Calculated properties

Q: What does PET-OMAD-S (machine-learned potential) give for cubic Sc₄Cu₃Ru in Im3̄m, cubic?
A: The Voigt–Reuss–Hill shear modulus is 45.16 GPa, the E_Hill is 118.6 GPa, the maximum zone-centre phonon frequency ω_max of the modelled cell is 251.2 1/cm, the formation energy referenced to the Pm3̄m phases of ScRu and ScCu is -30.66 meV atom⁻¹, the VRH Poisson's ratio is 0.313 and the polycrystalline longitudinal sound velocity is 5.256 km s⁻¹.

Task: estimate the PET-MAD-S 1.6 (machine-learned potential) result for orthorhombic IrPTe in Pca2₁, orthorhombic.
Answer: Voigt–Reuss–Hill shear modulus 98.53 GPa, E_Hill 240.9 GPa, VRH Poisson's ratio 0.222, polycrystalline longitudinal sound velocity 5.158 km s⁻¹, polycrystalline shear wave velocity 3.082 km s⁻¹ and Debye temperature from elastic constants 382.5 K

Task: estimate the PBEsol result for AlGe2Sb in I-42d.
Answer: Voigt–Reuss–Hill shear modulus 33.07 GPa, E_Hill 83.04 GPa, elastic tensor component C11 86.38 GPa, elastic tensor component C12 42.48 GPa and elastic tensor component C13 40.52 GPa

Q: What does PET-MAD-S 1.6 (machine-learned potential) give for orthorhombic ScIn₂S₄ in Imma, orthorhombic?
A: The Voigt–Reuss–Hill shear modulus is 18.63 GPa, the E_Hill is 50.72 GPa, the VRH Poisson's ratio is 0.361, the polycrystalline longitudinal sound velocity is 4.598 km s⁻¹, the polycrystalline shear wave velocity is 2.143 km s⁻¹ and the Debye temperature from elastic constants is 250.6 K.

Q: What does PBEsol give for cubic K₂CdZnF₆ in Fm3̄m, cubic?
A: The Voigt–Reuss–Hill shear modulus is 26.11 GPa, the E_Hill is 69.72 GPa, the elastic tensor component C11 is 127.0 GPa, the elastic tensor component C12 is 42.37 GPa and the elastic tensor component C44 is 18.70 GPa.

Task: estimate the PBEsol result for CdZnAl3InO8 in Cm.
Answer: Voigt–Reuss–Hill shear modulus 59.94 GPa, E_Hill 161.2 GPa, maximum zone-centre phonon frequency ω_max of the modelled cell 757.3 1/cm, formation energy referenced to the R3m phases of CdZnIn₄O₈ and CdZnAl₄O₈ 52.28 meV atom⁻¹, VRH Poisson's ratio 0.345 and polycrystalline longitudinal sound velocity 6.797 km s⁻¹

Q: What does PET-MAD-S 1.6 (machine-learned potential) give for orthorhombic ScPdAg in Cmcm, orthorhombic?
A: The Voigt–Reuss–Hill shear modulus is 30.71 GPa, the E_Hill is 83.34 GPa, the VRH Poisson's ratio is 0.357, the polycrystalline longitudinal sound velocity is 4.111 km s⁻¹, the polycrystalline shear wave velocity is 1.940 km s⁻¹ and the Debye temperature from elastic constants is 249.9 K.

Task: estimate the PET-OMAD-S (machine-learned potential) result for monoclinic Sc₂InGa₂N₅ in C2/m, monoclinic.
Answer: Voigt–Reuss–Hill shear modulus 108.6 GPa, E_Hill 274.7 GPa, VRH Poisson's ratio 0.265, polycrystalline longitudinal sound velocity 7.300 km s⁻¹, polycrystalline shear wave velocity 4.130 km s⁻¹ and Debye temperature from elastic constants 618.6 K

Q: What does GFN1-xTB (tight binding) give for rhombohedral Bi₃InSe₃Te₃ in R3m, rhombohedral?
A: The Voigt–Reuss–Hill shear modulus is 12.32 GPa, the E_Hill is 33.38 GPa, the elastic tensor component C11 is 74.57 GPa, the elastic tensor component C12 is 30.47 GPa, the elastic tensor component C13 is 27.20 GPa and the elastic tensor component C33 is 41.49 GPa.

Q: What does SevenNet-0 (machine-learned potential) give for trigonal BaIrRhO₆ in P312, trigonal?
A: The Voigt–Reuss–Hill shear modulus is 21.79 GPa, the E_Hill is 60.12 GPa, the elastic tensor component C11 is 128.2 GPa, the elastic tensor component C12 is 91.66 GPa, the elastic tensor component C13 is 61.38 GPa and the elastic tensor component C33 is 92.03 GPa.

Task: estimate the MACE-MPA-0 (machine-learned potential) result for monoclinic BiAlPAs in Cc, monoclinic.
Answer: Voigt–Reuss–Hill shear modulus 11.46 GPa, E_Hill 30.91 GPa, VRH Poisson's ratio 0.349, polycrystalline longitudinal sound velocity 2.985 km s⁻¹, polycrystalline shear wave velocity 1.438 km s⁻¹ and Debye temperature from elastic constants 163.3 K

Task: estimate the PBEsol result for Al3P2Sb in Imm2.
Answer: Voigt–Reuss–Hill shear modulus 38.83 GPa, E_Hill 99.04 GPa, VRH Poisson's ratio 0.275, theoretical Vickers hardness (Hv, empirical model) 5.863 GPa and polycrystalline longitudinal sound velocity 6.278 km s⁻¹

Task: estimate the PBEsol result for monoclinic GaNbO₄ in P2/c, monoclinic.
Answer: Voigt–Reuss–Hill shear modulus 78.51 GPa, E_Hill 208.8 GPa, relative energy vs. the C2/m polymorph 5.37 meV atom⁻¹, VRH Poisson's ratio 0.330 and polycrystalline longitudinal sound velocity 7.225 km s⁻¹

Task: estimate the EAM (force field) result for monoclinic TiTa₄Mo in C2/m, monoclinic.
Answer: Voigt–Reuss–Hill shear modulus 68.09 GPa, E_Hill 181.4 GPa, VRH Poisson's ratio 0.332, polycrystalline longitudinal sound velocity 4.448 km s⁻¹, polycrystalline shear wave velocity 2.229 km s⁻¹ and Debye temperature from elastic constants 286.6 K

Task: estimate the PET-OMat-S (machine-learned potential) result for monoclinic TaNb₂CN₂ in Cm, monoclinic.
Answer: Voigt–Reuss–Hill shear modulus 194.6 GPa, E_Hill 480.9 GPa, VRH Poisson's ratio 0.236, polycrystalline longitudinal sound velocity 7.497 km s⁻¹, polycrystalline shear wave velocity 4.409 km s⁻¹ and Debye temperature from elastic constants 649.3 K

Task: estimate the MACE-MPA-0 (machine-learned potential) result for monoclinic Ca₂FeCo₃Si₂P₂ in C2, monoclinic.
Answer: Voigt–Reuss–Hill shear modulus 70.99 GPa, E_Hill 170.6 GPa, maximum zone-centre phonon frequency ω_max of the modelled cell 360.0 1/cm, formation energy referenced to the I4mm phases of CaCo₂SiP and CaFe₂SiP -9.785 meV atom⁻¹, VRH Poisson's ratio 0.202 and polycrystalline longitudinal sound velocity 6.254 km s⁻¹

Q: What does SevenNet-0+D3(BJ) (machine-learned potential) give for rhombohedral Pt₃S₄O₂ in R3, rhombohedral?
A: The Voigt–Reuss–Hill shear modulus is 22.39 GPa, the E_Hill is 61.26 GPa, the maximum zone-centre phonon frequency ω_max of the modelled cell is 413.1 1/cm, the formation energy referenced to the P3̄m1 phases of PtO₂ and PtS₂ is 170.2 meV atom⁻¹ and the VRH Poisson's ratio is 0.368.

Q: What does PBEsol give for tetragonal YInOSe₂ in P4/nmm, tetragonal?
A: The Voigt–Reuss–Hill shear modulus is 33.20 GPa, the E_Hill is 87.09 GPa, the elastic tensor component C11 is 136.2 GPa, the elastic tensor component C12 is 53.55 GPa and the elastic tensor component C13 is 50.83 GPa.

Q: What does PET-OMAD-S (machine-learned potential) give for Cs2KInCl4 in P2/m?
A: The Voigt–Reuss–Hill shear modulus is 7.14 GPa, the E_Hill is 18.57 GPa, the maximum zone-centre phonon frequency ω_max of the modelled cell is 141.8 1/cm, the VRH Poisson's ratio is 0.301, the polycrystalline longitudinal sound velocity is 2.760 km s⁻¹ and the polycrystalline shear wave velocity is 1.472 km s⁻¹.

Task: estimate the PET-OMat-S (machine-learned potential) result for cubic Mo₆GaSb in Pm3̄, cubic.
Answer: Voigt–Reuss–Hill shear modulus 109.9 GPa, E_Hill 283.2 GPa, elastic tensor component C11 393.5 GPa, elastic tensor component C12 137.6 GPa, elastic tensor component C44 99.29 GPa and VRH Poisson's ratio 0.288

Q: What does PET-OMat-S (machine-learned potential) give for trigonal CuInSe₂ in P3m1, trigonal?
A: The Voigt–Reuss–Hill shear modulus is 18.36 GPa, the E_Hill is 49.08 GPa, the elastic tensor component C11 is 81.25 GPa, the elastic tensor component C12 is 42.62 GPa, the elastic tensor component C13 is 27.81 GPa and the elastic tensor component C33 is 91.72 GPa.
When CuInSe2 (I-42d) is measured, the shear modulus is 21.81 GPa (polycrystal, 295 K, from pulse-echo speeds of sound). When CuInSe2 (chalcopyrite, I-42d) is measured, the Young's modulus is 68.8 GPa (ultrasound).

Q: What does PBEsol give for Sr4N2HI in R-3m?
A: The Voigt–Reuss–Hill shear modulus is 29.68 GPa, the E_Hill is 72.99 GPa, the elastic tensor component C11 is 98.40 GPa, the elastic tensor component C12 is 28.86 GPa and the elastic tensor component C13 is 21.99 GPa.

Q: What does MACE-MPA-0 (machine-learned potential) give for tetragonal PtCo₂Si₂ in P4/mbm, tetragonal?
A: The Voigt–Reuss–Hill shear modulus is 67.92 GPa, the E_Hill is 185.7 GPa, the elastic tensor component C11 is 326.1 GPa, the elastic tensor component C12 is 216.0 GPa, the elastic tensor component C13 is 167.3 GPa and the elastic tensor component C33 is 349.8 GPa.

Task: estimate the SevenNet-l3i5 (machine-learned potential) result for orthorhombic K₂SrCdBiSb in I2₁2₁2₁, orthorhombic.
Answer: Voigt–Reuss–Hill shear modulus 6.92 GPa, E_Hill 18.11 GPa, VRH Poisson's ratio 0.309, polycrystalline longitudinal sound velocity 2.380 km s⁻¹, polycrystalline shear wave velocity 1.251 km s⁻¹ and Debye temperature from elastic constants 123.8 K

Task: estimate the PET-OMAD-S (machine-learned potential) result for rhombohedral TaZrMoP₃ in R3, rhombohedral.
Answer: Voigt–Reuss–Hill shear modulus 108.2 GPa, E_Hill 270.6 GPa, elastic tensor component C11 251.4 GPa, elastic tensor component C12 104.2 GPa, elastic tensor component C13 146.3 GPa and elastic tensor component C33 385.5 GPa

Q: What does PBEsol give for rhombohedral CsFeF₆ in R3̄m, rhombohedral?
A: The Voigt–Reuss–Hill shear modulus is 5.35 GPa, the E_Hill is 14.20 GPa, the elastic tensor component C11 is 23.93 GPa, the elastic tensor component C12 is 10.12 GPa, the elastic tensor component C13 is 6.08 GPa and the elastic tensor component C33 is 31.27 GPa.

Task: estimate the PET-MAD-S 1.6 (machine-learned potential) result for tetragonal AgCd₂InS₄ in I4̄2m, tetragonal.
Answer: Voigt–Reuss–Hill shear modulus 13.01 GPa, E_Hill 36.28 GPa, elastic tensor component C11 66.82 GPa, elastic tensor component C12 52.90 GPa, elastic tensor component C13 52.56 GPa and elastic tensor component C33 64.77 GPa

Task: estimate the PBEsol result for rhombohedral CaB₂GeO₆ in R3̄, rhombohedral.
Answer: Voigt–Reuss–Hill shear modulus 71.04 GPa, E_Hill 181.8 GPa, elastic tensor component C11 322.6 GPa, elastic tensor component C12 96.30 GPa and elastic tensor component C13 80.02 GPa

Task: estimate the GFN1-xTB (tight binding) result for tetragonal Nb₇V in I4/mmm, tetragonal.
Answer: Voigt–Reuss–Hill shear modulus 41.60 GPa, E_Hill 112.1 GPa, elastic tensor component C11 187.4 GPa, elastic tensor component C12 76.99 GPa, elastic tensor component C13 102.2 GPa and elastic tensor component C33 163.4 GPa

Q: What does PET-OMAD-S (machine-learned potential) give for monoclinic MgCdZn₂Te₂Se₂ in C2, monoclinic?
A: The Voigt–Reuss–Hill shear modulus is 18.10 GPa, the E_Hill is 48.23 GPa, the maximum zone-centre phonon frequency ω_max of the modelled cell is 287.9 1/cm, the formation energy referenced to the I4̄2m phases of MgCdZn₂Te₄ and MgCdZn₂Se₄ is 9.936 meV atom⁻¹, the VRH Poisson's ratio is 0.332 and the polycrystalline longitudinal sound velocity is 3.748 km s⁻¹.

Q: What does SevenNet-l3i5 (machine-learned potential) give for TiMo2 in Fd-3m?
A: The Voigt–Reuss–Hill shear modulus is 40.23 GPa, the E_Hill is 113.2 GPa, the elastic tensor component C11 is 240.1 GPa, the elastic tensor component C12 is 184.9 GPa, the elastic tensor component C44 is 51.82 GPa and the VRH Poisson's ratio is 0.407.

Q: What does SevenNet-0 (machine-learned potential) give for Hf3Ti3Mo2Ga4 in C2/m?
A: The Voigt–Reuss–Hill shear modulus is 17.57 GPa, the E_Hill is 50.53 GPa, the maximum zone-centre phonon frequency ω_max of the modelled cell is 216.9 1/cm, the formation energy referenced to the Cmmm phases of Ti₃MoGa₂ and Hf₃MoGa₂ is 19.29 meV atom⁻¹, the VRH Poisson's ratio is 0.438 and the polycrystalline longitudinal sound velocity is 4.159 km s⁻¹.